Crystal, Space group, Case, Method, Average volume per atom [Å³/atom], experiment
ilmenite-type MgGeO3, R-3, at 1.5 GPa, revPBE+D3(BJ), 10, MgGeO3 (R-3) at ambient pressure: volume 9.67 Å³/atom (diffraction)
ZrSnSi₂O₈, "Pm, monoclinic", -, DFT (PBE), 10, -
Cd₃Sb₂, "Pn-3m, cubic", -, SevenNet-l3i5 (machine-learned potential), 33, -
W2MoTiSi5, Cm, -, r2SCAN meta-GGA, 14, -
Bi₆TeSe₅, "P3m1, trigonal", under biaxial strain of -1% in the (0001) plane, GFN1-xTB (tight binding), 27, -
Sn₄C₃Ge, "P3m1, trigonal", -, DFT-LDA, 18, -
Na₄LiBr₅, "I4/mmm, tetragonal", uniaxial [001] strain of -1%, r2SCAN meta-GGA, 25, -
ZnSnO3, C2/m, -, DFT (PBEsol), 14, -